{"formula": "TiTaC2", "sg": "R-3m", "xc": "WC", "remark": "doubtful: it includes the strain energy of another functional's geometry", "energy of formation [eV per atom]": -0.92}
{"formula": "TaP", "sg": "P-6m2", "xc": "PBEsol", "energy of formation [eV per atom]": -1.02}
{"formula": "CoCuAl2", "sg": "P4/mmm", "xc": "r2SCAN", "remark": "doubtful: it includes the strain energy of another functional's geometry", "energy of formation [eV per atom]": -0.41}
{"formula": "Hf3ZrCN3", "sg": "Amm2", "xc": "PET-OMAD-S (machine-learned potential)", "energy of formation [eV per atom]": -1.77}
{"formula": "α-bismuth oxide", "sg": "P2_1/c", "xc": "PBEsol", "energy of formation [eV per atom]": -1.29, "experimental value": "formation enthalpy = -137.1 kcal/mol (291 K)"}
{"formula": "Sc3AlGa2N6", "sg": "C2/m", "xc": "SCAN", "remark": "doubtful: it includes the strain energy of another functional's geometry", "energy of formation [eV per atom]": -1.35}
{"formula": "alpha-tin selenide", "xc": "r2SCAN", "remark": "doubtful: it includes the strain energy of another functional's geometry", "energy of formation [eV per atom]": -0.46, "experimental value": "formation enthalpy = -0.47 eV/atom (298 K, thermochemical tables)"}
{"formula": "MgGeP2", "sg": "I-42d", "xc": "vdW-DF-cx", "energy of formation [eV per atom]": -0.28}
{"formula": "NbW3Te2S2Se4", "case": "sheet", "xc": "SevenNet-l3i5 (machine-learned potential)", "energy of formation [eV per atom]": -0.57}
{"formula": "δ-titanium nitride", "xc": "WC", "remark": "doubtful: it includes the strain energy of another functional's geometry", "energy of formation [eV per atom]": -1.94, "experimental value": "formation enthalpy = -337.9 kJ/mol (B1, 298.15 K)"}
{"formula": "hafnon (hafnium silicate)", "xc": "LAK", "remark": "doubtful: it includes the strain energy of another functional's geometry", "energy of formation [eV per atom]": -3.54, "experimental value": "formation enthalpy = -2050.6 kJ/mol (hafnon (zircon structure), 298 K, drop solution calorimetry)"}
{"formula": "CuPt-ordered Ga2AsSb", "sg": "R3m", "xc": "PBEsol", "energy of formation [eV per atom]": -0.19}
{"formula": "Pt2GeSi", "sg": "P21/m", "xc": "PBEsol", "energy of formation [eV per atom]": -0.62}
{"formula": "Mo2ReS3Se3", "sg": "Cm", "case": "2D sheet, 1 layer", "xc": "r2SCAN+D3(BJ)", "energy of formation [eV per atom]": -0.60}
{"formula": "ordered Ge0.375Sn0.625", "sg": "Cm", "xc": "PET-MAD-S 1.6 (machine-learned potential)", "energy of formation [eV per atom]": 0.15}
{"formula": "Ti2NbN3", "sg": "Immm", "xc": "PBE", "energy of formation [eV per atom]": -1.50}